Q: What does DFT-PBE give for AgGa2 [P4/mmm] (remark: without LO-TO splitting)?
A: The top zone-centre optical mode is 213 cm-1.

Task: estimate the DFT-PBEsol result for Li2PtSb [F-43m] (in the Li2PtGa lattice).
Answer: average distance from each atom to its closest neighbor 2.592 Å and average Sb-site bond length (8 nearest neighbors) 2.592 Å

Task: estimate the DFT-PBE result for BaBiNaO6Ti [F-43m].
Answer: heat of formation -2.00 eV per atom

Q: What does rev-vdW-DF2 give for trigonal GST147 (+2.4% isotropic strain within the (0001) plane) (remark: doubtful: the gap is so narrow that the bands may be crossed or inverted)?
A: The calculated band gap E_g is 0.07 eV.
In experiments on GeSb4Te7 (amorphous), the optical gap is 0.5 eV (film, optical transmission).

Q: What does SevenNet-0 (machine-learned potential) give for FeNi2 [I4/mmm]?
A: The lowest zone-center optical phonon frequency (negative if imaginary) is 149.3 cm-1.

Task: estimate the DFT-r2SCAN result for vanadium aluminium carbide MAX phase (under uniaxial strain of +2% in the [0001] direction).
Answer: lattice parameter a 2.873 Å, c-axis lattice parameter 13.38 Å, volumetric mass density 4.893 g/cc, average distance from each atom to its closest neighbor 2.199 Å, smallest first-neighbour distance of vanadium 2.012 Å and maximum first-shell bond length around vanadium 2.012 Å
Measurements on unstrained V2AlC (P63/mmc) find a = 2.918 Å (powder, X-ray diffraction) and a density of 4.81 g/cm³ (polycrystal).

Task: estimate the SevenNet-l3i5 (machine-learned potential) result for AlN3Zr4 [P63/mmc].
Answer: elastic modulus C44 73.40 GPa

Task: estimate the DFT (LDA) result for S3Se3Te2Zn8 [P3m1].
Answer: lattice parameter a 3.938 Å, c-axis lattice parameter 25.85 Å, volumetric mass density 5.316 g/cc and average distance from each atom to its closest neighbor 2.371 Å

Task: estimate the DFT-PBE result for AsIn2P [P-4m2] (at p = 0.5 GPa).
Answer: lowest zone-center optical phonon frequency (negative if imaginary) 67.80 cm-1

Q: What does DFT (LDA) give for Pt3SSe7Ti [P3m1]?
A: The net magnetic moment μ is 0.00 μB per atom.

Task: estimate the MACE-MPA-0 (machine-learned potential) result for CsLuO6Ti2 [P4/mmm].
Answer: bulk modulus B_0 179 GPa

Q: What does B3LYP give for C3Ge5 [P-43m]?
A: The calculated smallest valence-to-conduction band gap at the same k-point is 0.544 eV.

Q: What does DFT-PBE give for β-Si3N4 [P63/m] (+1.5% uniaxial strain along [11-20])?
A: The c-axis lattice parameter is 2.921 Å, the volumetric mass density is 3.112 g/cc, the average distance from each atom to its closest neighbor is 1.747 Å, the smallest first-neighbour distance of silicon is 1.744 Å, the maximum first-shell bond length around silicon is 1.756 Å and the mean transverse strain ε_trans is -0.396 %.
Measurements on unstrained Si3N4 (β, P63/m) find a = 7.608, c = 2.91 Å and a density of 3.192 g/cm³ (single crystal, flotation).

Task: estimate the DFT-PBEsol result for alpha′-NaO5V2 (at p = 3 GPa).
Answer: lattice parameter a 3.596 Å, unit-cell parameter b 11.24 Å, c-axis lattice parameter 4.469 Å, volumetric mass density 3.767 g/cc, average distance from each atom to its closest neighbor 1.812 Å and smallest first-neighbour distance of vanadium 1.622 Å
In the lab, NaO5V2 (Pmmn) shows a = 3.611 Å (X-ray diffraction, on the paper's own axes). In the lab, NaO5V2 (α', Pmn21) at ambient pressure shows a density of 3.47 g/cm³ (X-ray density from lattice constants).

Task: estimate the DFT (LDA) result for Cd3Lu [Fm-3m] (at p = 3 GPa).
Answer: mean density of states in a window of roughly ±0.2 eV centred on E_F 0.330 states/eV per atom and average electron speed at the Fermi level 8.533 10⁵ m/s

Q: What does rev-vdW-DF2 give for C2GeSi3 [P3m1] (at p = 3 GPa)?
A: The lattice parameter a is 3.009 Å, the c-axis lattice parameter is 20.59 Å, the volumetric mass density is 3.721 g/cc, the average distance from each atom to its closest neighbor is 1.968 Å, the smallest first-neighbour distance of germanium is 2.479 Å and the maximum first-shell bond length around germanium is 2.520 Å.

Q: What does DFT-PBE give for CMn3Sn [Pm-3m] (+2% (001) biaxial strain, out-of-plane dimension fixed)?
A: The average distance from each atom to its closest neighbor is 2.130 Å, the smallest first-neighbour distance of manganese is 1.948 Å and the maximum first-shell bond length around manganese is 1.986 Å.

Task: estimate the PET-OMAD-S+D3(BJ) (machine-learned potential) result for zinc silicon nitride (ZnSiN2) [P3m1].
Answer: volume per atom 10.3 A^3/atom

Task: estimate the GLLB-SC result for Sn3SiSe8 [P-3m1] (-1.5% biaxial strain in the (0001) plane).
Answer: calculated smallest valence-to-conduction band gap at the same k-point 1.245 eV

Q: What does PET-OMAD-S+D3(BJ) (machine-learned potential) give for AlGaN4Sc2 [P3m1] (-2% isotropic strain within the (0001) plane)?
A: The volume per atom is 12.0 A^3/atom.

Q: What does WC give for C5Mo2Ta3 [Immm]?
A: The mean density of states in a window of roughly ±0.2 eV centred on E_F is 0.454 states/eV per atom.

Task: estimate the rev-vdW-DF2 result for Pb2TiTaO6 [P4/mmm].
Answer: mean density of states in a window of roughly ±0.2 eV centred on E_F 0.304 states/eV per atom

Q: What does GFN1-xTB (tight binding) give for SSe3W2 [P3m1]?
A: The volume per atom is 18.3 A^3/atom.

Q: What does DFT-r2SCAN give for TiCoGe [P-62m]?
A: The calculated band gap E_g is 0.00 eV.